DFT results

In the lab, bulk LaPd3 (Pm-3m) shows a band gap of 0 eV (a metal, no gap). According to DFT-r2SCAN, the (111) surface of L12 LaPd3 in Pm-3m (9.8 Å film) has a theoretical band gap Eg of 0.00 eV. According to PET-OMAD-S (machine-learned potential), the Ga₂AlAs₃(010) surface in No. 44 (film thickness 18.1 Å) has an E_surf of 0.63 J/m². According to DFT-r2SCAN, HfSiO₄ in No. 119 has a conduction-band effective mass of 1.48 m₀. According to DFT (LDA), the MoSiC₂(112̄0) surface in No. 186 (film thickness 7.7 Å) has a mean NN distance of 1.873 Å, a z_max − z_min of the slab's atomic positions of 6.470 Å and a shortest nearest-neighbor distance of 1.781 Å. According to WC, a neutral O vacancy (next to 1 Sn and 1 Ti) in Ba2TiSnO6 in Amm2 (40-atom cell) has a theoretical largest Eg near the Fermi energy of 1.525 eV and a theoretical HOMO-LUMO gap of 1.525 eV. When LaGaO3 (R-3c) is measured, a = 5.543, c = 13.433 Å (diffraction). When LaGaO3 (perovskite, Pnma) is measured, the density is 7.208 g/cm³ (from unit-cell volume). At the DFT-PBEsol level, rhombohedral perovskite LaGaO₃ shows an a-axis length of 5.526 Å, a c of 13.27 Å, a density ρ of 7.283 g cm⁻³, a mean NN distance of 2.060 Å and an average distance d_avg from Ga to the 6 nearest atoms of 1.975 Å. At the DFT-r2SCAN level, the B-type Y₂O₃(100) surface (film thickness 18.2 Å) shows an E_vac − E_VBM of 5.40 eV. At the PET-MAD-S 1.6+D3(BJ) (machine-learned potential) level, a sheet of BiSb₃Se₂Te₄ in No. 8 (1-layer-thick film) shows a ΔEf of -0.19 eV atom⁻¹. At the DFT-PBEsol level, Sn substituting for Al in YAl2 in Fd-3m (1 in 16) shows an energy of substitution of -0.10 eV. According to DFT-PBEsol, the α-Zr(0001) surface (film thickness 10.2 Å) has a density of states N(E) averaged over approximately EF ± 0.2 eV of 1.548 states/eV per atom. According to DFT (LDA), the (11-20) surface of KBiS2 in R-3m (12.3 Å film) has an E_vac − E_VBM of 4.66 eV. According to DFT-PBE, the Mn₂FeSn(100) surface in No. 40 (film thickness 8.6 Å) has a work function of 4.37 eV. At the PBE+D3(BJ) level, a sheet of CdCl2-type MgCl₂ (1-layer-thick film) shows a ΔEf of -1.95 eV atom⁻¹. According to DFT-PBE, B substituting for C (site 3 of 3) in Sn₅SiC₆ in No. 157 (1 of 18 replaced) (remark: doubtful: it includes the strain energy of another functional's geometry) has an energy of substitution of 0.34 eV. According to DFT-PBE, the Ti₂N₂O(110) surface in No. 36 (film thickness 10.4 Å) (remark: doubtful: the cells may differ in a second way, such as a distortion that only some of them made, so their differences needn't come from the stated change) has an electron affinity χ of 2.65 eV. At the DFT-PBE level, a neutral N interstitial in Ga₅ScN₆ in No. 146 (pure-element reservoirs, 24-atom supercell) (remark: doubtful: it includes the strain energy of another functional's geometry) shows an E_f of 3.72 eV. According to DFT-PBEsol, Te substituting for Sb (next to 1 Al and 3 In) in In₂Al₃Sb₂As₃ in No. 8 (1 of 6 replaced) (remark: doubtful) has an energy of substitution of -0.03 eV. At the DFT-PBE level, a neutral N monovacancy (site 3 of 4) in GaAl₅N₄As₂ in No. 156 (36-atom host supercell) shows an avg. 1NN radial relaxation around the defect (+ outward, − inward) of -0.216 Å and a maximum host-atom displacement of 0.716 Å. Measurements on WMoSe4 (alloy, P63/mmc) find a smallest direct gap of 1.6 eV (80 K, reflectance). According to HSE06@PBE, WMoSe4 in Cm has a theoretical smallest valence-to-conduction band gap at the same k-point of 1.741 eV. At the DFT-r2SCAN level, AlGaSb₂ in No. 115 shows a ΔE_mix vs. F4̄3m AlSb and F4̄3m GaSb of 4.088 meV atom⁻¹. At the DFT-PBE level, the In₃GaN₄(010) surface in No. 8 (film thickness 3.5 Å) shows an electron affinity χ of 4.19 eV. According to SevenNet-0 (machine-learned potential), Cd substituting for Al (next to 8 Al, 2 Ti and 2 W) in TiWAl₆ in No. 12 (1 of 18 replaced) has an energy of substitution of 1.20 eV. At the DFT-PBE level, P substituting for O (2-fold site) in Al2O3 in Pnnm (8.33% P) shows a cell spin magnetic moment of 1 Bohr magnetons and a largest local magnetic moment (spin contribution) of 0.346 Bohr magnetons. According to DFT-PBE, Ti₂NBr in No. 187 has an elastic modulus C13 of 47.18 GPa, an elastic modulus C33 of 267.6 GPa, an elastic modulus C44 of 62.44 GPa, a VRH Poisson's ratio of 0.220, a longitudinal wave velocity of the polycrystalline aggregate of 6.495 km/s and an isotropic aggregate VS of 3.894 km/s. According to DFT-PBEsol, the YAlGe(010) surface in No. 63 (film thickness 10.3 Å) has an E_surf of 1.42 J/m². According to DFT-PBEsol, the CsBrF(110) surface in No. 139 (film thickness 9.1 Å) has an electron affinity χ of 3.05 eV. According to SevenNet-l3i5 (machine-learned potential), SnSi₂Ge₃ in No. 156 has a lowest zone-center optical phonon frequency (negative if imaginary) of 53.31 cm-1. According to DFT-r2SCAN, the Li₄NH(110) surface in No. 88 (film thickness 8.5 Å) has an electron affinity χ of 1.32 eV. At the DFT (LDA) level, a sheet of AuI in No. 138 (1-layer-thick film) shows an electron affinity χ of 3.32 eV. According to EAM (force field), Fe2CoNi in Pmmm has a Hill-averaged shear modulus GH of 46.39 GPa and a polycrystalline Young's modulus (Hill) of 125.4 GPa. According to SevenNet-l3i5 (machine-learned potential), a neutral La vacancy in rhombohedral AlLaO3 in R-3c (40-atom cell, from the pure elements) has an E_f of 11.67 eV. According to PBE+D3(BJ), Zn substituting for Al (site 2 of 2) in InGaAl₂N₄ in No. 82 (1 of 8 replaced) (remark: doubtful: it includes the strain energy of another functional's geometry) has an energy of substitution of 4.40 eV.